Simulation summary

With r2SCAN+rVV10, we obtain for MnRh₂Se₄ [C2/m] a volume of 19.4 Å³/atom. With r2SCAN+rVV10, we obtain for KGdTe₂ [R3̄m] a volume of 35.5 Å³/atom. Measurements on it find a volume of 35.66 Å³/atom (diffraction). Calculations on CsSnBSe3 [Cc] with r2SCAN+rVV10 yield a volume of 29.5 Å³/atom. Calculations on Cs₂AgP₇ [P1] with r²SCAN yield a volume of 37.5 Å³/atom. With r²SCAN, we obtain for LiHfSe₂ [P3m1] a volume of 20.1 Å³/atom. With r2SCAN+rVV10, we obtain for Ce₃Au₃Sb₄ [I4̄3d] a volume of 25.6 Å³/atom. Calculations on La₂GeI₂ [R3̄m] with r²SCAN yield a volume of 39.1 Å³/atom. In the lab, it shows a volume of 37.51 Å³/atom (diffraction). With r2SCANh, we obtain for La₃Ti₂N₅I₂ [I4/mmm] a volume of 19.8 Å³/atom. Calculations on ordered YBr₀.₅Cl₂.₅ [Pm] with r2SCAN+rVV10 yield a volume of 24.4 Å³/atom. Calculations on Nb₂Be₁₅Ga₂ [R3̄m] with r²SCAN yield a volume of 9.7 Å³/atom. With PBE, we obtain for LaMnNi4 [P6/mmm] a volume of 14.9 Å³/atom. Calculations on Sr₂CrRuO₆ [R3̄] with r²SCAN yield a volume of 11.7 Å³/atom.